At the DFT (r2SCAN) level, rhombohedral B6 C3 Ce1 Th2 in R3̄m, No. 166 shows a volume of 12.4 Å³ per atom. At the DFT (r2SCAN) level, cubic O3 Pa1 Tl1 in Pm3̄m, No. 221 shows a volume of 16.8 Å³ per atom. According to DFT (r2SCAN), orthorhombic Ni3 Rh1 Si2 in Pmc2₁, No. 26 has a volume of 11.5 Å³ per atom. At the DFT (r2SCAN) level, tetragonal Mn6 Pt1 Rh1 in P4/mmm, No. 123 shows a volume of 14.2 Å³ per atom. At the hybrid DFT (HSE06) level, Bi2O2Se in I4/mmm shows a volume of 18.4 Å³ per atom. In experiments on Bi2O2Se (I4/mmm), the volume is 18.49 Å³/atom (diffraction). At the DFT (r2SCAN) level, rhombohedral C1 Fe3 Zn1 in R3̄m, No. 166 shows a volume of 11.3 Å³ per atom. At the HSEsol level, chalcopyrite zinc silicon phosphide (no spin) shows a volume of 18.7 Å³ per atom. At the hybrid DFT (HSE06) level, tetragonal O7 Sr3 Ta2 in I4/mmm, No. 139 shows a volume of 13.9 Å³ per atom. According to r2SCAN+rVV10, orthorhombic Co2 Cr1 Ti3 in Cmmm, No. 65 (no spin) has a volume of 12.9 Å³ per atom. At the DFT (r2SCAN) level, rhombohedral Ge3 Li1 Sb1 Te5 in R3m, No. 160 shows a volume of 28.2 Å³ per atom. According to r2SCAN+U, triclinic Ca16 Cr15 Mo1 O48 in P1̄, No. 2 has a volume of 10.6 Å³ per atom. According to r2SCAN+rVV10, trirutile zinc antimonate has a volume of 11.2 Å³ per atom. In the lab, it shows a volume of 11.19 Å³/atom (diffraction). According to DFT (r2SCAN), orthorhombic Ba2 Ga1 N1 in Cmcm, No. 63 has a volume of 28.5 Å³ per atom. According to r2SCAN+rVV10, BiIn2Te3 in Immm has a volume of 31.4 Å³ per atom. According to DFT-PBEsol, Ta4MoC4 in I4/m has a volume of 11.7 Å³ per atom. At the DFT (r2SCAN) level, monoclinic O4 Pd1 Sb1 in P2₁/c, No. 14 (no spin) shows a volume of 11.7 Å³ per atom.